Simulation summary

SevenNet-0 (machine-learned potential) gives tetragonal AlCoHfIr [I-4m2] a longitudinal sound speed in the polycrystalline material of 3.983 km s⁻¹, a transverse acoustic velocity v$_{T}$ in polycrystalline form of 0.865 km s⁻¹ and a θ$_{D}$ from elastic constants of 119.5 K.
r2SCAN predicts that Ag substituting for Pd (AgPd) in hexagonal Al$_{2}$PdPtZr$_{2}$ [P-6m2] (site fraction 1/6) (remark: doubtful) has a substitution energy of 1.32 eV.
HSE06 gives hexagonal Al$_{3}$RuTa$_{2}$ [P6$_{3}$/mmc] a calculated band-gap energy of 0.00 eV.
optB88-vdW gives Ir substituting for In in CuAu-ordered CuInS2 [P-4m2] (1 in 8) (remark: doubtful: the moment doesn't fit the electron count, so bands are partly filled on this k-mesh) a calculated HOMO-LUMO energy gap ΔE$_{HL}$ of 0.000 eV.
PET-OMat-S (machine-learned potential) predicts that tetragonal Ag$_{4}$HfW$_{4}$Zr$_{3}$ [I4mm] has an atomic volume of 18.4 A^3/atom.
MS2 predicts that a neutral Al-on-Ga antisite (site 2 of 4) in In3Ga4AlN8 [Pm] (32-atom cell, from the pure elements) (remark: doubtful: it includes the strain energy of another functional's geometry) has an E$_{f}$ of -1.76 eV.
LDA gives trigonal FeMn$_{2}$O$_{9}$Sr$_{3}$ [P3m1] a D(E) averaged from about 0.4 eV below to about 0.4 eV above E$_{F}$ of 0.390 states/eV per atom, a spin polarization around the Fermi energy of 26.86 % and a highest spin magnetic moment among all atomic sites of 2.737 Bohr magnetons.
HISS predicts that the tetragonal CaRhSi(100) surface [P4/nmm] (film thickness 4.1 Å) (remark: doubtful: it includes the strain energy of another functional's geometry) has a γ$_{surf}$ of 1.28 J/m^2.
rVV10 predicts that monoclinic SnCl$_{2}$ (tin dichloride) [C2/m] has an atomic volume of 27.7 A^3/atom. In the lab, SnCl2 (Pnma) shows a volume of 26.49 Å³/atom (diffraction).
PBEsol gives the orthorhombic Ag$_{2}$Nb$_{3}$Se$_{6}$Te(010) surface [Amm2] (film thickness 15.2 Å) a γ$_{surf}$ of 0.88 J/m^2.
r2SCAN gives La2C2N4ClF [Pm] (remark: doubtful) an electron effective mass m* of 2.30 mₑ.
LDA gives a neutral C vacancy (site 2 of 2) in Si8C7Ge [F-43m] (64-atom cell) (remark: doubtful) a total magnetic moment per cell of 0.247 Bohr magnetons and a highest spin magnetic moment among all atomic sites of 0.013 Bohr magnetons.
PET-OMat-S (machine-learned potential) gives cubic CoNb$_{6}$Rh [Pm-3] a bulk modulus of 191 GPa.
MACE-MPA-0 (machine-learned potential) predicts that MgMn2F6 [R-3] has a bulk modulus of 43 GPa.
r2SCAN predicts that tetragonal Al$_{2}$CuPt$_{3}$Ru [I4mm] has a cell parameter a of 2.776 Å, a c-axis lattice parameter of 26.05 Å, a volumetric mass density of 13.30 g/cm^3, an average distance from each atom to its closest neighbor of 2.631 Å, an average distance from Cu to its 12 nearest neighbors of 2.709 Å and an average distance from Pt to its 12 nearest neighbors of 2.709 Å.
PBEsol predicts that the tetragonal Ge$_{2}$Ti$_{2}$V(100) surface [P4/mbm] (film thickness 13.1 Å) has a magnetic moment per atom of 0.18 μB per atom.
HLE17 predicts that a (10-10)-cut slab of As$_{2}$Ba$_{3}$BiNa$_{3}$ (~7 Å thick, indexed on the ordered crystal's axes, outermost Ba replaced by Sr) has an electron affinity χ of 2.45 eV.
HSE06 gives the (110) surface of Zr2TiCu [P4/mmm] (6.5 Å film) (remark: doubtful: it includes the strain energy of another functional's geometry) a γ$_{surf}$ of 1.76 J/m^2.
HSE06 predicts that O substituting for N (ON) in a sheet of AlB$_{2}$N$_{3}$ (16.7% O substitution) has a thickness between the outermost atoms of 0.939 Å, an average bond length at the dopant site (2 nearest neighbors) of 1.466 Å and an areal strain based on area per atom of -2.390 %.
r2SCAN gives YNpSb2 [P4/mmm] (remark: doubtful) an isotropic shear modulus μ (Hill approximation) of 36.88 GPa, a Hill Young's modulus E$_{H}$ of 91.70 GPa, a second-order elastic constant C$_{11}$ of 107.1 GPa, a second-order elastic constant C$_{12}$ of 59.39 GPa, a second-order elastic constant C$_{13}$ of 12.30 GPa and a second-order elastic constant C$_{33}$ of 153.4 GPa.
r2SCAN predicts that the (100) surface of Sn3Sb2As [I4/mmm] (8.5 Å film) has a D(E) averaged from about 0.2 eV below to about 0.2 eV above E$_{F}$ of 0.470 states/eV per atom.
HISS gives a neutral Cu interstitial defect (Cu$_{i}$) in trigonal BaF$_{6}$KV [P3m1] (27-atom host supercell) a calculated HOMO-LUMO energy gap ΔE$_{HL}$ of 0.786 eV, a total magnetic moment per cell of 7 Bohr magnetons and a highest spin magnetic moment among all atomic sites of 2.070 Bohr magnetons.
PBEsol predicts that the tetragonal AsYZr(100) surface [P4/nmm] (film thickness 8.1 Å) has a D(E) averaged from about 0.2 eV below to about 0.2 eV above E$_{F}$ of 1.213 states/eV per atom.
HISS gives Mo substituting for W (MoW) (site 1 of 2) in rhombohedral Mg$_{3}$O$_{6}$W [R-3] (site fraction 1/4) a calculated largest gap near E$_{F}$ of 4.753 eV and a calculated HOMO-LUMO energy gap ΔE$_{HL}$ of 4.753 eV.